compound  symmetry  system  method  result  experiment
MgGeO3  P21/m  -  r2SCAN+D3(BJ)  cell volume per atom 11.9 Å³/atom  MgGeO3 (C2/c): volume 10.88 Å³/atom (293 K, diffraction)
BaSbO₃  R3̄, No. 148  -2.25% biaxial strain in the (11-20) plane  evGW@r2SCAN  calculated Eg (direct) 3.154 eV  unstrained BaSbO3 (breathing-distorted cubic perovskite, Fm-3m): smallest direct gap 2.54 eV (powder, 300 K, diffuse reflectance spectroscopy)
WScMg₂S₃O₃  P1, No. 1  -  HISS  cell volume per atom 15.6 Å³/atom  -
PtIr₂Cr₃Zr₆  Cmmm, No. 65  -  TM  DOS near EF (about ±0.4 eV) 0.726 states/eV per atom; spin polarization near the Fermi level -48.24 %; maximum local spin moment 1.429 μB  -